Calculated properties

Formula; Symmetry; System; Theory; Remark; Calculated smallest direct gap [eV]; experiment
tetragonal Ba3Si2; P43212; -; LDA; -; 0.460; -
Li2Nb4O11; C2/m; at 3 GPa; rev-vdW-DF2; -; 2.586; -
cubic Li5SbO; F-43m; -; PBE0@PBE; -; 2.115; -
brannerite-type ZnV2O6; -; at 6 GPa; r2SCAN+rVV10; -; 2.361; ZnV2O6 (C2/m) at ambient pressure: smallest direct gap 2.6 eV (powder, diffuse reflectance)
hexagonal NaLiS2; P63/mmc; +1.5% biaxial strain in the (0001) plane; HSE06@PBE; -; 2.094; -
rhombohedral PbIn2ZrO6; R32; at 4.5 GPa; PBEsol; -; 2.079; -
SiC; P3m1; -; WC; -; 2.574; SiC (cubic, F-43m): smallest direct gap 6.0 eV (300 K)
hexagonal GaN; P63/mmc; on the lattice of AlN; PBE; -; 2.282; unstrained GaN (P63mc): band gap 3.42 eV (direct)
BAlAs2; P3m1; -; HSE03; doubtful: the step to a band edge, which was taken from another method's bands, may not hold here; 0.931; -
ScAlB2N4; Pm; -3% uniaxial strain along [001]; r2SCAN0; -; 4.550; -
GeSi2N4; Imma; -; GLLB-SC; -; 3.688; -
Sc2BiSbSe4Te2; -; isolated sheet; HSE06; -; 1.947; -
TiSnS4; -; isolated sheet, +1% biaxial strain in its plane; LDA; doubtful: the gap is so narrow that the bands may be crossed or inverted; 0.567; -
cubic AlP; F-43m; on the lattice of AlAs; PBE+D3(BJ); -; 2.457; unstrained AlP (zincblende, F-43m): smallest direct gap 3.63 eV (4 K, optical)
hexagonal La2O2S; P-3m1; -; PBEsol; -; 3.170; -
tetragonal BaO2; I4/mmm; +2% biaxial strain in the (110) plane, other dimensions held; HSE06@PBE; -; 3.976; -